First-principles data

At the r2SCAN+rVV10 level, the (10-1) surface of Cs2SrP2O7 (space group C2/c) shows a specific surface energy of 0.59 J/m^2. At the HSE06 level, orthorhombic Sr2PdO3 (space group Immm) shows a volume per atom of 15.0 Å³ per atom. Measurements on it find a volume of 15.05 Å³/atom (diffraction). At the r2SCAN level, a hexagonal Zr3O(0001) slab (space group P6322) shows a specific surface energy of 1.86 J/m^2. According to r2SCAN, V4MoMn (space group P4/mmm) has a ΔH_f of -0.10 eV per atom. At the r2SCAN+rVV10 level, antiperovskite Ce3InC shows a shear modulus G of 47 GPa and a tensile modulus of 113 GPa. According to r2SCAN+rVV10, AgHg2AlSe4 (space group I-42m) has a bulk modulus of 56 GPa. At the DD-r2SCANH with spin-orbit coupling level, monoclinic LaP7 (space group P21/c) shows a difference between the lowest direct and fundamental band gaps (E_dir − E_g) in DD-r2SCANH of 0.13 eV. At the Boltzmann equation in r2SCAN level, monoclinic BiCu3Se4 (space group Cm) (temperature: 300) (remark: without scattering by electrons; metallic, and in good metals electrons carry most of the heat; the lattice part leaves out scattering by electrons, so may be too high) shows a mean phonon thermal conductivity at 300 K calculated with the r2SCAN functional of 1.22 W/m·K, a κ_lat along the lowest-conductivity axis (T = 300 K, BTE, r²SCAN) of 0.74 W/m·K and a r2SCAN Boltzmann-transport lattice thermal conductivity anisotropy (highest/lowest direction) at 300 K of 1.99.